Computed values

PET-OMAD-S (machine-learned potential) run on CrB-type calcium monosilicide [Cmcm] finished: ΔHf = -0.6 eV/atom [measured: formation enthalpy = -99.21 kJ/mol (powder, 298 K, Knudsen effusion mass spectrometry and microbalance)]
SevenNet-l3i5 (machine-learned potential) run on Si3Sn [Pmma] finished: ΔHf = 0.1 eV/atom
PW91 run on C3Hf2Ti [Immm] (remark: doubtful: it includes the strain energy of another functional's geometry) finished: ΔHf = -0.9 eV/atom
DFT (LDA) run on Na2SeO4 [Fddd] finished: ΔHf = -1.5 eV/atom [measured: formation enthalpy = -258 kcal/mol (298 K)]
revPBE run on LaMnSi [P4/nmm] (remark: doubtful: it includes the strain energy of another functional's geometry) finished: ΔHf = -0.5 eV/atom
DFT-r2SCAN run on GePd3Si2TaTi2 [Pm] finished: ΔHf = -0.7 eV/atom
PET-OMAD-S (machine-learned potential) run on cubic caesium silver bismuth bromide finished: ΔHf = -1.2 eV/atom
WC run on O6RuSr2Zr [P4/mmm] (remark: doubtful: it includes the strain energy of another functional's geometry) finished: ΔHf = -2.7 eV/atom